Calculations on C$_3$GeNb$_3$Sn [Pmm2] ((001) plane strained biaxially by +1.5%) with r2SCAN+rVV10 (remark: without LO-TO splitting) yield a maximum zone-center phonon frequency (no LO-TO splitting) of 649 1/cm.
With r2SCAN meta-GGA, we obtain for Al$_2$AsBi$_3$GaIn [Pm] (pressure: 1 GPa) (remark: without LO-TO splitting) a maximum zone-center phonon frequency (no LO-TO splitting) of 317 1/cm.
With r2SCAN meta-GGA, we obtain for CF$_2$N$_2$Sr$_2$ [P-3m1] ([1-100] axis strained uniaxially by -1%) (remark: without LO-TO splitting) a maximum zone-center phonon frequency (no LO-TO splitting) of 2123 1/cm.
Calculations on alpha-MgO$_4$S with r2SCAN meta-GGA (remark: without LO-TO splitting) yield a maximum zone-center phonon frequency (no LO-TO splitting) of 1229 1/cm. Experimentally, MgO4S (Pnma) has a highest zone-centre phonon of 1256 cm⁻¹ (powder, Raman spectroscopy).